{"formula": "MoZnN2", "sg": "P63mc", "case": "+2% biaxial strain in the (10-10) plane", "xc": "r2SCAN", "electronic DOS in a window of about ±0.2 eV centered on the Fermi energy [states/eV per atom]": 0.026, "total energy per atom referenced to zero strain [meV atom⁻¹]": 14.91, "average of the two in-plane principal stresses (tension taken as positive) [GPa]": 10.94}
{"formula": "AlAgSTe", "sg": "I212121", "case": "on the lattice of AgGaSTe", "xc": "evGW@r2SCAN", "computed min. direct gap [eV]": 2.429}
{"formula": "CsMnSe2", "sg": "I-4m2", "xc": "PBEsol", "ΔE_f [eV/atom]": -0.63}
{"formula": "BaHfSe3", "sg": "R-3c", "xc": "r2SCAN", "ΔE_f [eV/atom]": -1.88}
{"formula": "Sc2La2Ge2N", "sg": "I4/mmm", "xc": "PET-MAD-S 1.6 (machine-learned potential)", "remark": "without LO-TO splitting", "highest phonon wavenumber at q = 0 (without LO–TO splitting) [cm⁻¹]": 413}
{"formula": "TaInO4", "sg": "Cmmm", "case": "+2% uniaxial strain along [100]", "xc": "LDA", "total energy per atom referenced to zero strain [meV atom⁻¹]": 6.095, "axial stress under uniaxial loading (tensile positive) [GPa]": 8.641}
{"formula": "AuCuTlRbI4", "sg": "C2", "xc": "PBEsol", "remark": "doubtful: the cell and its end members may not have kept one structure", "formation energy referenced to the I222 phases of RbTlAu2I4 and RbTlCu2I4 [meV atom⁻¹]": -4.757}
{"formula": "GaInCuAgTe4", "sg": "I-4", "xc": "r2SCAN+rVV10+SOC", "atomic volume [Å^3/atom]": 30.0}
{"formula": "CdLiRbS2", "sg": "P3m1", "xc": "HSE06", "computed band gap [eV]": 2.46}
{"formula": "A15 IrV3", "sg": "Pm-3n", "case": "+1.5% shear strain between [001] and [110]", "xc": "PBEsol", "remark": "doubtful: the differences between the cells may be largely numerical noise or rounding; without LO-TO splitting", "highest phonon wavenumber at q = 0 (without LO–TO splitting) [cm⁻¹]": 334}
{"formula": "AlAgTe2", "sg": "Pmn21", "lab value": "AlAgTe2 (I-42d): band gap = 2.3 eV", "xc": "r2SCAN", "computed band gap [eV]": 0.32}
{"formula": "wurtzite MgTe", "sg": "P63mc", "case": "-0.75% biaxial strain in the (0001) plane", "xc": "HSE12s", "remark": "without LO-TO splitting", "highest phonon wavenumber at q = 0 (without LO–TO splitting) [cm⁻¹]": 270}
{"formula": "CuAg2SbSe4", "sg": "I-42m", "xc": "PET-MAD-S 1.6 (machine-learned potential)", "bulk elastic modulus [GPa]": 52}
{"formula": "Ga3InBAs5", "sg": "R3m", "xc": "PBEsol", "electronic DOS in a window of about ±0.2 eV centered on the Fermi energy [states/eV per atom]": 0.035}
{"formula": "NaK2As", "sg": "F-43m", "xc": "PBEsol", "remark": "doubtful", "lowest Γ-point phonon frequency excluding acoustic modes (imaginary reported as negative) [cm⁻¹]": 81.97, "mean clamped-ion dielectric constant": 8.255, "directionally averaged long-wavelength refractive index": 2.873}
{"formula": "BiCaSrSbO6", "sg": "R3", "xc": "r2SCAN+D4", "hole conductivity effective mass (directional harmonic mean) [m_0]": 1.372, "maximum zone-centre phonon frequency ω_max of the modelled cell [cm⁻¹]": 684.7}
{"formula": "AgZr4", "sg": "I4/mmm", "xc": "LDA", "electronic DOS in a window of about ±0.2 eV centered on the Fermi energy [states/eV per atom]": 0.935}
{"formula": "AgW5", "sg": "Cmmm", "xc": "r2SCAN", "lattice constant a [Å]": 4.549, "b lattice parameter [Å]": 9.334, "lattice parameter c [Å]": 4.572, "density [g/cm^3]": 17.57, "average nearest-neighbor distance [Å]": 2.720, "average nearest-neighbor distance around Ag (CN = 14) [Å]": 2.951}
{"formula": "MgK2SiS4", "sg": "I-42m", "xc": "r2SCAN", "density [g/cm^3]": 2.289, "average nearest-neighbor distance [Å]": 2.442, "lattice constant a [Å]": 7.716, "lattice parameter c [Å]": 6.308, "mean distance d_avg of the 4 nearest atoms from the Si site [Å]": 2.150}
{"formula": "V3C2N", "sg": "Immm", "xc": "GFN1-xTB (tight binding)", "remark": "without LO-TO splitting", "highest phonon wavenumber at q = 0 (without LO–TO splitting) [cm⁻¹]": 512}
{"formula": "MoW3NbC5", "sg": "P3m1", "xc": "LDA", "electronic DOS in a window of about ±0.2 eV centered on the Fermi energy [states/eV per atom]": 0.280}
{"formula": "Ga2Au2Ba", "sg": "I4/mmm", "xc": "r2SCAN", "lowest Γ-point phonon frequency excluding acoustic modes (imaginary reported as negative) [cm⁻¹]": 57.27}
{"formula": "Bi2Mg4AsPO12", "sg": "Amm2", "xc": "r2SCAN", "remark": "doubtful: two programs disagree under PBEsol", "shortest As–neighbor distance in the first coordination shell [Å]": 1.661}
{"formula": "Al4AuRh3", "sg": "P4/mmm", "xc": "WC", "remark": "doubtful: it includes the strain energy of another functional's geometry", "ΔE_f [eV/atom]": -0.91}
{"formula": "MgGeS2", "sg": "R-3m", "xc": "HSE06", "computed band gap [eV]": 1.52}
{"formula": "Sr5TeS3Se", "sg": "Cm", "xc": "r2SCAN", "remark": "doubtful", "electron effective mass m* [m_0]": 0.40}
{"formula": "Sr2AsCl", "sg": "R-3m", "case": "+3% biaxial strain in the (0001) plane, other dimensions held", "xc": "r2SCAN", "remark": "without LO-TO splitting", "highest phonon wavenumber at q = 0 (without LO–TO splitting) [cm⁻¹]": 155}
{"formula": "AlIn3As4", "sg": "Pm", "xc": "CHGNet 0.3.0 (machine-learned potential)", "atomic volume [Å^3/atom]": 27.9}
{"formula": "WZnSrO5", "sg": "C2/c", "xc": "PET-OMat-S (machine-learned potential)", "remark": "without LO-TO splitting", "highest phonon wavenumber at q = 0 (without LO–TO splitting) [cm⁻¹]": 879}
{"formula": "Zn6AuPd2", "sg": "P-62m", "xc": "rev-vdW-DF2", "atomic volume [Å^3/atom]": 15.0}
{"formula": "Al3Ga3B2Sb8", "sg": "R3m", "xc": "PET-MAD-S 1.6 (machine-learned potential)", "lowest Γ-point phonon frequency excluding acoustic modes (imaginary reported as negative) [cm⁻¹]": 26.33}
{"formula": "Zn2Mg2SeTe3", "sg": "Cm", "xc": "MACE-MPA-0 (machine-learned potential)", "atomic volume [Å^3/atom]": 30.4}